Calculated properties

HSE06 gives orthorhombic LaInO3 (Pnma) a computed band gap of 4.3 eV.
PBEsol+D3(BJ) gives SnCsI$_{2}$Br (No. 47) (remark: doubtful) a m$_{e}$* of 0.21 m₀.
HSE06 gives NiFeSe$_{4}$ (No. 14) a net magnetization of 0.3 μB per atom.
BEEF-vdW predicts that CoOsV$_{6}$ (No. 200) has a N(E) within ~0.2 eV of E$_{F}$ of 0.896 states/eV per atom.
HSE06+D3 gives C$_{4}$H$_{12}$Br$_{6}$O$_{4}$Ta$_{2}$ (No. 2) (biaxially strained by -4.5% in the (001) plane) a computed band gap of 3.6 eV.
GAM predicts that Pb5SiC4 (Cm) has a N(E) within ~0.2 eV of E$_{F}$ of 0.390 states/eV per atom.
SevenNet-0 (machine-learned potential) predicts that Rh3Co4Ag (Pmm2) has a V/N of 13 Å³/atom.
AM05 predicts that VMoCo8 (P4/m) (remark: doubtful) has a N(E) within ~0.2 eV of E$_{F}$ of 1.450 states/eV per atom, a spin polarization P close to the Fermi level of -35.15 % and a maximum local spin moment of 1.258 μ_B.
PBEsol predicts that UZn2P2O10 (C2/m) (remark: doubtful) has a harmonic average of the effective mass of holes over crystal directions of 2.192 m₀.
PBEsol predicts that KBrI$_{6}$ (No. 12) has a formation energy of -0.7 eV atom⁻¹.
As measured, Li2O (Fm-3m) at ambient pressure has a volume of 8.22 Å³/atom (diffraction). PBEsol predicts that anticotunnite lithia (under 12 GPa) has a V/N of 7 Å³/atom.
TM gives C4H12Ag2N4O8Pt (P21/c) (at 0.5 GPa) a computed band gap of 1.6 eV.
PBEsol gives GaIn$_{3}$PAs$_{3}$ (No. 156) (biaxially strained by +1.5% in the (0001) plane) a strain-induced change in total energy of 4.489 meV atom⁻¹ and an avg. in-plane stress (+ = tension) of 1.834 GPa.
HISS gives C6H8N10O10 (P-1) (at 6 GPa) a computed band gap of 3.6 eV.
LDA predicts that manganese aluminum (MnAl) (No. 123) (up-up-down spin configuration) has a net magnetization of 0.3 μB per atom.
HSE06+D3 gives ZnPbTe$_{2}$ (No. 160) (biaxially strained by +1% in the (0001) plane) (remark: without LO-TO splitting) a maximum zone-center phonon frequency (no LO-TO splitting) of 208 cm-1.